Simulation summary

SrMoF6 (I4/m), +2% uniaxial strain along [110], other dimensions held by HSE06 -> largest local magnetic moment (spin contribution) 1.749 Bohr magnetons
In5Sb3Se3 (Pmm2) by HSE06 -> calculated Eg (direct) 0.435 eV
Ca2PtAuP2 (P-6m2), +4.5% (001) biaxial strain by SevenNet-0 (machine-learned potential) -> volume 22 Å^3/atom
Ga3TeSe2 (Cm) by HSE06+D3(BJ) -> ΔHf -0.6 eV per atom
Ca3SeC3 (P-6m2) by PET-MAD-S 1.6+D3(BJ) (machine-learned potential) -> lowest zone-center optical phonon frequency (negative if imaginary) 109.0 cm-1
V2Se3Te (P-6m2) by rVV10 -> N(E) within ~0.4 eV of EF 0.536 states/eV per atom, spin polarization ratio near the Fermi energy -24.70 %, Voigt–Reuss–Hill shear modulus 17.00 GPa, Hill Young's modulus EH 44.51 GPa, elastic stiffness constant C11 97.75 GPa, elastic stiffness constant C12 45.11 GPa
ScCu2Al (Fm-3m) by PBEsol -> volume 14 Å^3/atom
Li2YLuS4 (I-4m2) by SCAN -> effective mass of electrons 0.38 mₑ
TiRh3 (Pm-3m) by PBEsol -> lowest zone-center optical phonon frequency (negative if imaginary) 171.6 cm-1, λep 0.385, electron mean free path at 300 K 7.220 nm
TiRh2 (Cmmm) by HISS (remark: without LO-TO splitting) -> highest optical phonon frequency at Γ 296 cm-1
MgCd2ZnO4 (P3m1) by PBEsol -> ΔHf -1.5 eV per atom
PbZn4Se3Te2 (R3m) by PET-MAD-S 1.6 (machine-learned potential) -> volume 28 Å^3/atom
CoIrGe2 (Pmn2_1) by PET-MAD-S 1.6 (machine-learned potential) -> lowest zone-center optical phonon frequency (negative if imaginary) 88.94 cm-1
TaAu (P4/nmm), ε_[100] = +2.4%, uniaxial by r²SCAN (remark: without LO-TO splitting) -> highest optical phonon frequency at Γ 182 cm-1
tetradymite-type Bi2Te2Se by PET-MAD-S 1.6+D3(BJ) (machine-learned potential) -> lowest zone-center optical phonon frequency (negative if imaginary) 36.98 cm-1
ZrMoN (P4/nmm), at 16 GPa by PBEsol -> N(E) within ~0.2 eV of EF 0.403 states/eV per atom
SrMgAuSi2 (I-4m2) by HISS+SOC -> volume 20 Å^3/atom
MgLaAgSiGe (C222_1) by HISS+SOC -> N(E) within ~0.4 eV of EF 0.326 states/eV per atom, ΔE_mix vs. I-4m2 MgLaAgSi2 and I-4m2 MgLaAgGe2 2.930 meV atom⁻¹
LaFe2P2 (I4/mmm), at p = 6 GPa by r2SCAN+rVV10 -> N(E) within ~0.2 eV of EF 0.651 states/eV per atom
Co4Zn (I4/m) by PBEsol -> aggregate shear-wave velocity VS 3.061 km s⁻¹, Debye temperature ΘD from the average sound velocity 461.3 K
Ga3AlP2Sb2 (R3m), keeping the Ga3AlP2As2 lattice by r²SCAN -> N(E) within ~0.2 eV of EF 0.025 states/eV per atom
CaCdAsH (P6_3mc), ε_[11-20] = +0.5%, uniaxial by r2SCAN+D3(BJ) -> volume 20 Å^3/atom
HfTa2W3C6 (P4mm), keeping the HfTa2Nb3C6 lattice by SCAN -> calculated bandgap 0.0 eV
CaPtAl3 (I4mm) by sX-LDA -> calculated bandgap 0.0 eV
InAlN2 (Pmn21), +0.8% uniaxial strain along [010] by HSE06 -> calculated bandgap 2.2 eV; vs expt.: Al0.5In0.5N (alloy, wurtzite, P63mc): optical gap 2.56 eV (film, sputtered on sapphire, degenerate n-type 10^20-10^21 cm-3, Burstein-Moss shifted)
CaNbB4 (P6/mmm) by r2SCAN-L -> N(E) within ~0.2 eV of EF 0.330 states/eV per atom
AuCoO2 (R-3m) by r²SCAN -> cell parameter a 2.887 angstrom, unit cell dimension c 18.26 angstrom, ρ_calc 10.88 g/cm³, mean NN distance 1.962 angstrom
Ti5Rh4Al (P4/mmm) by MACE-MPA-0 (machine-learned potential) -> ΔHf -0.7 eV per atom
BaCoPtP2 (I-4m2) by PBEsol -> bulk modulus 87 GPa
2H-tungsten disulfide by rev-vdW-DF2 -> volume 18 Å^3/atom; vs expt.: volume 17.68 Å³/atom (diffraction)
Zr2TaSn (Cmcm) by PBEsol -> Debye temperature ΘD from the average sound velocity 262.9 K
TaFe2Al (Fm-3m), on the lattice of VFe2Al by LDA -> net magnetic moment μ 0.0 μ_B/atom